First-principles data

When tetragonal ZrAsP (P4/nmm, tetragonal) is calculated with OFR2 (remark: doubtful: it includes the strain energy of another functional's geometry), the formation energy per atom is -1.0 eV per atom. We ran DFT-PBEsol on tetragonal ZrNi2P2 (I4/mmm, tetragonal) and found that its average volume per atom is 13 Å^3/atom. We ran DFT-r2SCAN on BaAs2 (P21/m) (on the lattice of CaAs2) and found that its mean distance to the closest neighbouring atom is 2.659 Å and its average distance from the Ba site to its 10 nearest neighbors is 3.175 Å. We ran HSE06+D3(BJ) on monoclinic ZrTe2S (P21/m, monoclinic) and found that its formation energy per atom is -1.1 eV per atom. We ran DFT-PBEsol on Sc2Te (I4/mmm) (remark: without LO-TO splitting) and found that its highest Γ-point phonon frequency is 289 1/cm. When NaAsCO (R-3) is calculated with DFT-r2SCAN (remark: without LO-TO splitting), the highest Γ-point phonon frequency is 895 1/cm. We ran PET-OMat-S (machine-learned potential) on trigonal ordered Rb0.5K0.5ZnSb (P-3m1, trigonal) and found that its second-order elastic constant C44 is 9.90 GPa, its ν (Hill average) is 0.195, its longitudinal wave velocity of the polycrystalline aggregate is 3.339 km/s, its vt (polycrystal) is 2.054 km/s and its Debye temperature (elastic) is 209.2 K. When trigonal TaMoCSe2 (P3m1, trigonal) is calculated with rVV10, the average volume per atom is 17 Å^3/atom. When tetragonal ordered Sr0.5Ca0.5TiN2 (P4mm, tetragonal) is calculated with DFT-PBEsol, the average volume per atom is 14 Å^3/atom. We ran EAM (force field) on C11b Zr2Pd (remark: without LO-TO splitting) and found that its highest Γ-point phonon frequency is 182 1/cm. When tetragonal YbCo2 (I41/amd, tetragonal) is calculated with DFT-PBEsol (remark: doubtful), the average volume per atom is 14 Å^3/atom. When YbCo2 (Fd-3m) is measured, the volume is 15.04 Å³/atom (diffraction). We ran HSE12s on monoclinic LuDyO4 (Cm, monoclinic) and found that its largest single-site spin moment (m_max) is 4.929 μB. We ran DFT-r2SCAN on monoclinic ordered Hg0.5Zn0.5S0.25Te0.75 (Pm, monoclinic) and found that its average volume per atom is 29 Å^3/atom. When B1 TiC (uniaxial strain ε = +1.5% along [001]) is calculated with DFT-HSE06, the calculated band gap is 0.0 eV. When hexagonal YCdSi (P-62m, hexagonal) is calculated with LDA (VWN), the N(E) within ~0.2 eV of EF is 0.774 states/eV per atom. We ran PET-OMat-S (machine-learned potential) on hexagonal TlCoCl3 (P63/mmc, hexagonal) and found that its average volume per atom is 25 Å^3/atom. We ran DFT-PBEsol on tetragonal BaYSe2F (P4/mmm, tetragonal) and found that its second-order elastic constant C13 is 17.20 GPa, its second-order elastic constant C33 is 158.6 GPa, its second-order elastic constant C44 is 19.45 GPa, its ν (Hill average) is 0.269, its longitudinal wave velocity of the polycrystalline aggregate is 4.536 km/s and its vt (polycrystal) is 2.552 km/s. We ran DSH on orthorhombic ordered ZnS0.2Te0.8 (Imm2, orthorhombic) and found that its calculated band gap is 2.3 eV. When triclinic Zn4SeS3Cl4 (P1, triclinic) is calculated with DFT-r2SCAN, the lowest zone-centre optic mode frequency (negative when imaginary) is 45.53 1/cm, the relative permittivity εr (electronic contribution, averaged over directions) is 4.148 and the long-wavelength refractive index n∞ averaged over polarisation directions is 2.037. When monoclinic SrAsH (P21/m, monoclinic) (+1.6% isotropic strain within the (010) plane) is calculated with DFT-HSE06, the calculated minimum direct energy gap is 1.406 eV, the total energy per atom referenced to zero strain is 2.286 meV atom⁻¹ and the avg. in-plane stress (+ = tension) is 0.997 GPa. We ran DFT (LDA) on antifluorite Na2Se and found that its average volume per atom is 24 Å^3/atom. Experimentally, it has a volume of 26.31 Å³/atom (diffraction). We ran DFT-HSE06 on CaCu2Te2 (P-3m1) and found that its average volume per atom is 24 Å^3/atom. When monoclinic ordered Si1.5Ge0.5C3 (Cm, monoclinic) (-1.5% isotropic strain within the (100) plane) is calculated with PET-MAD-S 1.6 (machine-learned potential), the total energy per atom referenced to zero strain is 7.597 meV atom⁻¹ and the avg. in-plane stress (+ = tension) is -8.324 GPa. We ran HISS on tetragonal Au4SnSb (P4mm, tetragonal) and found that its N(E) within ~0.4 eV of EF is 0.254 states/eV per atom.